Calculated properties

* InMo3 [#225]: GGA-PBE volume 16.9 Å3/atom
* MgGeO3 [#155]: GGA-PBEsol volume 9.7 Å3/atom [measured: MgGeO3 (C2/c): volume = 10.88 Å³/atom (293 K, diffraction)]
* YSc3Al2N6 [#25]: GGA-PBEsol volume 10.9 Å3/atom
* Sr2CuO3 [Immm]: PET-OMat-S (machine-learned potential) volume 14.9 Å3/atom [measured: volume = 14.54 Å³/atom (diffraction)]
* ordered Ge0.5Si0.5O2 [#4]: GGA-PBEsol volume 14.6 Å3/atom
* FeCl2 [#166]: rev-vdW-DF2 volume 20.3 Å3/atom [measured: volume = 21.91 Å³/atom (diffraction)]
* PbSnO2 [#129]: PBE+D3(BJ) volume 19.0 Å3/atom
* InS [#160]: PBE+D3(BJ) volume 26.2 Å3/atom [measured: InS (Pnnm): volume = 23.29 Å³/atom (diffraction)]
* BiCrO3 [#155]: MACE-MPA-0 (machine-learned potential) volume 13.4 Å3/atom [measured: BiCrO3 (C2/c): volume = 11.77 Å³/atom (80 K, diffraction)]
* wurtzite GaP [#186]: PW91 volume 21.2 Å3/atom [measured: GaP (F-43m): volume = 20.24 Å³/atom (diffraction)]
* rock-salt ZrC: SevenNet-0 (machine-learned potential) volume 13.2 Å3/atom [measured: volume = 12.98 Å³/atom (298 K, diffraction)]
* ordered Mg0.25Cd0.25Zn0.5S [#160]: GGA-PBEsol volume 21.4 Å3/atom
* Sb3AsP4 [#1]: PET-MAD-S 1.6+D3(BJ) (machine-learned potential) (remark: doubtful: it relaxed to a cell whose proportions differ from the given one's by over 8%) volume 24.0 Å3/atom
* ordered Pb3SnSe1.5Te2.5 [#38]: SevenNet-0 (machine-learned potential) volume 32.9 Å3/atom
* W3S4Se2 [#8]: PBE+D3(BJ) volume 18.2 Å3/atom
* ScTaO4 [I-4m2]: WC volume 13.1 Å3/atom
* TaSi [#225]: r²SCAN volume 16.8 Å3/atom
* Ga2Se2Te [#166]: rev-vdW-DF2 volume 23.8 Å3/atom [measured: Ga2Se2Te (I41md): volume = 28.26 Å³/atom (diffraction)]
* ordered AlAs0.5P0.5 [#115]: GGA-PBE volume 22.2 Å3/atom
* ScAlO3 [#161]: DFT-LDA volume 9.5 Å3/atom [measured: ScAlO3 (Pnma): volume = 9.30 Å³/atom (diffraction)]
* brucite (H2MgO2): SevenNet-0+D3(BJ) (machine-learned potential) volume 8.1 Å3/atom [measured: volume = 8.15 Å³/atom (diffraction)]
* ordered Cd0.6Zn0.4Te [#44]: MACE-MPA-0 (machine-learned potential) volume 33.8 Å3/atom
* Co [Fm-3m]: GGA-PBEsol volume 10.4 Å3/atom [measured: volume = 11.13 Å³/atom (diffraction)]
* zvyagintsevite (Pd3Pb): DFT-LDA volume 16.1 Å3/atom [measured: volume = 16.16 Å³/atom (diffraction)]
* RuMnO4 [#65]: GGA-PBEsol (remark: doubtful) volume 9.7 Å3/atom
* cubic Ag2O: DFT-LDA volume 17.0 Å3/atom [measured: volume = 17.50 Å³/atom (diffraction)]
* B2Te5 [#87]: GGA-PBEsol volume 25.4 Å3/atom
* NiIr3 [#221]: GGA-PBE volume 13.8 Å3/atom
* ordered CdTe0.25Se0.5S0.25 [#111]: PBEsol+D3(BJ) volume 27.8 Å3/atom
* ThGeTe [I4/mmm]: GGA-PBEsol volume 26.3 Å3/atom
* ordered Al0.25Ga0.75N [#221]: DFT-LDA volume 8.9 Å3/atom
* Ta3B2Al [#12]: DFT-LDA volume 13.8 Å3/atom